* CeTeH (space group P63/mmc, No. 194): WC net moment 0.33 μB/atom
* Mn2FeGa (space group F-43m), -3% biaxial strain in the (001) plane: PBEsol (remark: doubtful) net moment 0.27 μB/atom; vs observed: unstrained Mn2FeGa (tetragonal Heusler (D0_22-type), I4/mmm): saturation moment per atom 0.1775 μB (5 K, magnetometry)
* Cr2NiAu3Pd2 intermetallic (space group Fmmm, No. 69): r2SCAN net moment 0.95 μB/atom
* TaCoSn (space group F-43m), on the lattice of VCoSn: HSE06 net moment 0.00 μB/atom
* FeO (space group Cmc21), on the lattice of CoO: HSEsol net moment 0.00 μB/atom
* CrAsSiO (space group P4/nmm, No. 129): PBEsol+SOC net moment 0.00 μB/atom
* CrNi2PtN (space group P4/mmm): r2SCAN+rVV10 net moment 0.77 μB/atom
* gamma′-Ni4N, -1.2% biaxial strain in the (001) plane: PBEsol net moment 0.26 μB/atom